Computed values

r2SCAN+D3(BJ) run on gray Se, [0001]–[1-100] shear strain: +2.25% (remark: doubtful: two programs disagree under rev-vdW-DF2) finished: theoretical bandgap = 1.02 eV [experimental value: unstrained Se (hexagonal, P3121): band gap 1.74 eV (300 K)]
PBE0 run on tetragonal Ge5C3 [I-42m], lattice parameters set to Si5C3 values finished: theoretical bandgap = 1.59 eV
TASK run on orthorhombic La2PdSi3 [Pmm2], +1% (001) biaxial strain finished: theoretical bandgap = 0.00 eV
rSCAN run on orthorhombic Rb4AuBr3 [Cmmm], lattice parameters set to Cs4AuBr3 values finished: theoretical bandgap = 3.47 eV
HSE06 hybrid DFT run on orthorhombic RhIr3 [Cmmm] finished: theoretical bandgap = 0.00 eV
HSE06 hybrid DFT run on orthorhombic MgZn2O3 [Pmn21] finished: theoretical bandgap = 2.96 eV [experimental value: MgZn2O3 (alloy, P63mc): band gap 3.99 eV (film, optical transmission)]
HSE06 hybrid DFT run on hexagonal Li6AgAuO2 [P-6m2] finished: theoretical bandgap = 0.23 eV
optB88-vdW run on Au2Te2Se [C2/m] finished: theoretical bandgap = 0.00 eV
r2SCAN meta-GGA run on cubic NaBi2 [Fd-3m] finished: theoretical bandgap = 0.00 eV
HSE06 hybrid DFT run on rhombohedral Rb2HfCl6 [R-3] finished: theoretical bandgap = 5.08 eV
r2SCAN meta-GGA run on rhombohedral Hf2NbN2 [R-3m] finished: theoretical bandgap = 0.00 eV
evGW0@r2SCAN run on monoclinic InAlTe2 [Cm] finished: theoretical bandgap = 1.06 eV